Simulation summary

Compound  Space group  Case  Theory  Remark  Result  experimental value
TaRh2Ni  Amm2, #38  -  r2SCAN  -  a-axis length 4.316 Å; lattice parameter b 5.431 Å; unit-cell parameter c 9.362 Å; density 13.48 g cm⁻³; avg. NN distance rNN 2.641 Å; avg. distance from Ta to its 12 NNs 2.696 Å  -
beta-Cr2N  -  -  r2SCAN  -  a-axis length 4.741 Å; unit-cell parameter c 4.378 Å; density 6.898 g cm⁻³; avg. NN distance rNN 1.907 Å; avg. distance from Cr to its 3 NNs 1.920 Å  a = 4.76, c = 4.438 Å (hexagonal), density 6.51 g/cm³ (hexagonal, theoretical density)
NpGa2  P6/mmm, #191  -  PBEsol  -  a-axis length 4.729 Å; unit-cell parameter c 2.770 Å; density 11.65 g cm⁻³; avg. NN distance rNN 2.744 Å; avg. distance from Ga to its 11 NNs 2.918 Å  -
alpha-NbPd3  -  -  r2SCAN  -  a-axis length 3.900 Å; unit-cell parameter c 8.029 Å; density 11.21 g cm⁻³; avg. NN distance rNN 2.758 Å; avg. distance from Pd to its 12 NNs 2.785 Å  a = 3.895, c = 7.913 Å (D022)
LaNiSiN  P4/nmm, #129  -  r2SCAN  -  a-axis length 3.827 Å; unit-cell parameter c 8.325 Å; density 6.527 g cm⁻³; avg. NN distance rNN 2.078 Å; mean nearest-neighbor distance dNN(Si) 1.771 Å  -
BaPtGaSn2  I4mm, #107  -  r2SCAN  -  a-axis length 4.792 Å; unit-cell parameter c 10.99 Å; density 8.415 g cm⁻³; avg. NN distance rNN 2.777 Å; avg. distance from Sn to its 4 NNs 2.839 Å  -
PbSnTe2  R3m, #160  -  HSE06  -  a-axis length 4.446 Å; unit-cell parameter c 24.45 Å; density 6.917 g cm⁻³; avg. NN distance rNN 3.064 Å; avg. distance from Te to its 6 NNs 3.292 Å  -
SnGeTe2  -  sheet, two layers, parallel, Sn over a deeper Te  r²SCAN+rVV10  -  a-axis length 4.171 Å; avg. NN distance rNN 2.864 Å; height difference Δz between the highest and lowest atoms 13.35 Å; distance between the centres of the two layers 7.974 Å  -
MgHf2C  R-3m, #166  -  r2SCAN  -  a-axis length 3.274 Å; unit-cell parameter c 23.28 Å; density 9.062 g cm⁻³; avg. NN distance rNN 2.506 Å; avg. distance from Hf to its 3 NNs 2.258 Å  -
CaBeSbH  P3m1, #156  -  HSE06  -  a-axis length 4.110 Å; unit-cell parameter c 4.723 Å; density 4.130 g cm⁻³; avg. NN distance rNN 1.944 Å; mean nearest-neighbor distance dNN(Be) 1.456 Å  -
GaSe  -  free-standing 2D crystal, bilayer, one layer rotated by 180°, Se over deeper-lying Se  HSE06+D3  -  a-axis length 3.772 Å; avg. NN distance rNN 2.453 Å; height difference Δz between the highest and lowest atoms 12.93 Å; distance between the centres of the two layers 8.188 Å  -
Ti5V  P-62m  -  r2SCAN  doubtful: a missing or small moment may come from starting with too little spin, or none  a-axis length 5.017 Å; unit-cell parameter c 4.591 Å; density 4.818 g cm⁻³; avg. NN distance rNN 2.805 Å; avg. distance from V to its 12 NNs 2.847 Å  -
Sc4IrNi2Zn  R-3m, #166  -  r2SCAN  -  a-axis length 4.541 Å; unit-cell parameter c 22.38 Å; density 6.914 g cm⁻³; avg. NN distance rNN 2.750 Å; avg. distance from Sc to its 14 NNs 2.972 Å  -
Po3Bi2  -  free-standing 2D crystal, bilayer, one layer rotated by 180°, Po over deeper-lying Po  HSE06+D3  -  a-axis length 4.454 Å; avg. NN distance rNN 3.164 Å; height difference Δz between the highest and lowest atoms 18.36 Å; distance between the centres of the two layers 10.64 Å  -
Sc2Mn2CoAl  C2/m, #12  -  PBEsol  -  a-axis length 8.808 Å; lattice parameter b 4.693 Å; unit-cell parameter c 4.998 Å; density 5.567 g cm⁻³; avg. NN distance rNN 2.538 Å; ∠(a, c) of the conventional cell 124.4 degrees  -
CrB-type YGe  Cmcm, #63  -  r2SCAN  -  a-axis length 4.285 Å; lattice parameter b 10.73 Å; unit-cell parameter c 3.954 Å; density 5.901 g cm⁻³; avg. NN distance rNN 2.828 Å; avg. distance from Ge to its 9 NNs 2.962 Å  a = 4.262, b = 10.694, c = 3.941 Å (powder, diffraction, on the paper's own axes)